Computed values

Compound & Space group & Case & expt. & Theory & Remark & Result \\
\hline
GaB2As2Sb & Imm2 & (100) surface, 3.5 Å film & - & mBEEF & doubtful: it includes the strain energy of another functional's geometry & surface energy per unit area 0.55 J/m2 \\
Mg2Au3Bi intermetallic & P4/mmm, no. 123 & - & - & r²SCAN & - & atomic volume 19.8 Å³ per atom \\
(100) SrIrBN surface & P4/nmm, no. 129 & 9.4 Å film & - & HSE06 & - & work function φ 3.73 eV \\
CoAsP & P21/c & - & - & HSE06 & doubtful: two programs disagree under PBEsol & real part of the complex refractive index at 589 nm 4.714; imaginary refractive index (589 nm) 1.125 \\
RuRh2Pt intermetallic & I-4m2, no. 119 & (100) face, 5.7 Å film & - & HSE03 & doubtful: it includes the strain energy of another functional's geometry & surface energy per unit area 2.70 J/m2 \\
Cd3Zn3TeS3Se2 & Cm, no. 8 & neutral Se self-interstitial (Se_{i}), 36-atom cell & - & GW (G0W0@r2SCAN) & - & calculated widest gap in the density of states around EF 1.736 eV; calculated E_gap (HOMO-LUMO) 1.736 eV \\
BiAs2S4 & P1 & Te substituting for Bi (site 1 of 2), 1 in 4 & - & GGA-PBEsol & - & substitution energy 1.56 eV \\
hafnium zirconium titanium nitride (HfZr3TiN5) & I4mm, no. 107 & substitutional O impurity at the N site (O_{N}) (next to 1 Hf, 1 Ti and 4 Zr), 10% O & - & HSE06 & - & near-Fermi-level density of states (DOS, window half-width ≈ 0.4 eV) 0.305 states/eV per atom \\
iron aluminum silicide (Fe4Al3Si) & P4/mmm, no. 123 & substitutional Pb impurity at the Al site (Pb_{Al}) (14-fold site), 1 in 12 & - & optB86b-vdW & doubtful: it includes the strain energy of another functional's geometry & substitution energy 3.27 eV \\
WMoSn intermetallic & I4/mmm, no. 139 & substitutional Mn impurity at the Mo site (Mn_{Mo}), 1 in 10 & - & HSE06 & - & near-Fermi-level density of states (DOS, window half-width ≈ 0.4 eV) 0.298 states/eV per atom \\
IrRh4 intermetallic & R-3m, no. 166 & - & - & PET-OMAD-S (machine-learned potential) & - & formation energy from the elements -0.01 eV atom⁻¹ \\
Ti5MoCo4 intermetallic & P4/mmm, no. 123 & neutral Ti vacancy (V_{Ti}) (site 2 of 3), 40-atom cell, from the pure elements & - & LDA & doubtful: it includes the strain energy of another functional's geometry & formation energy E_f 3.10 eV \\
Y3IrNi2Al3 intermetallic & P31m, no. 157 & neutral Al self-interstitial (Al_{i}), 27-atom cell & - & GGA-PBEsol & - & near-Fermi-level density of states (DOS, window half-width ≈ 0.4 eV) 0.622 states/eV per atom \\
lanthanum silver oxide (La4Ag2O) & I4/mmm, no. 139 & - & - & MACE-MPA-0 (machine-learned potential) & - & min. optical phonon freq. at Γ (imag. as negative) 39.25 1/cm \\
chromium titanium zirconium nitride (CrTiZrN3) & I4mm, no. 107 & - & - & GGA-PBEsol & - & lattice parameter a 3.070 Å; unit cell dimension c 12.83 Å \\
Li5SbO5 & C2/m, no. 12 & - & volume 9.64 Å³/atom (diffraction) & MACE-MPA-0 (machine-learned potential) & - & atomic volume 10.1 Å³ per atom \\